First-principles data

Calculations on magnesium germanium arsenide in I-42d (at 0.5 GPa) with vdW-DF2 yield a volume of 27.1 Å³ per atom.

With r2SCAN meta-GGA, we obtain for trilayer nickelate La438 (at 8 GPa) a volume of 12.9 Å³ per atom. Experimentally, La4Ni3O8 (I4/mmm) at ambient pressure has a volume of 13.72 Å³/atom (diffraction).

With GGA-PBEsol, we obtain for HfNi4Cd in F-43m a volume of 13.0 Å³ per atom.

Calculations on PbSn2Mg2Te5 in I4mm (+3% uniaxial strain along [110]) with MACE-MPA-0 (machine-learned potential) yield a volume of 32.0 Å³ per atom.

Calculations on MoAg in Pmma with GGA-PBEsol yield a volume of 15.8 Å³ per atom.

Calculations on Na4SrTe2F2 in P4/mmm with r2SCAN+D3(BJ) yield a volume of 30.5 Å³ per atom.

Calculations on face-centered cubic platinum (-2.4% uniaxial strain along [001]) with r2SCAN meta-GGA yield a volume of 15.3 Å³ per atom. As measured, unstrained Pt (Fm-3m) has a volume of 15.09 Å³/atom (diffraction).

Calculations on AgBi2F8 in C2/m (at 15 GPa) with r2SCAN meta-GGA yield a volume of 11.5 Å³ per atom.

With HSE06 hybrid DFT, we obtain for Ni3P2 in P-4m2 (+3% uniaxial strain along [100]) a volume of 11.8 Å³ per atom.

With SevenNet-l3i5 (machine-learned potential), we obtain for AuSn in P2_1/m (remark: doubtful: it relaxed to a cell whose proportions differ from the given one's by over 8%) a volume of 23.1 Å³ per atom. Experimentally, AuSn (P63/mmc) has a volume of 22.35 Å³/atom (diffraction).

With HSE06 hybrid DFT, we obtain for SrPbHf2O6 in Imm2 (+1.5% biaxial strain in the (100) plane) a volume of 13.9 Å³ per atom.

Calculations on Cd2Hg2ZnSe3S2 in Cm (+1% biaxial strain in the (100) plane) with r2SCAN meta-GGA yield a volume of 26.6 Å³ per atom.

With HSE06+D3, we obtain for C16H8F6O6S2 in P-1 (at 6 GPa) a volume of 9.1 Å³ per atom. Experimentally, C16H8F6O6S2 (P-1) at ambient pressure has a volume of 11.34 Å³/atom (100 K, diffraction).

With PET-MAD-S 1.6 (machine-learned potential), we obtain for Ba3Mg4Zn2Sb6 in P31m a volume of 31.3 Å³ per atom.

Calculations on CS14 in R-3m with r2SCAN+D3(BJ) yield a volume of 25.6 Å³ per atom. As measured, it has a volume of 25.30 Å³/atom (diffraction).

Calculations on HfPdFeGa in F-43m with HSE06 hybrid DFT (remark: not the ground state) yield a volume of 15.5 Å³ per atom.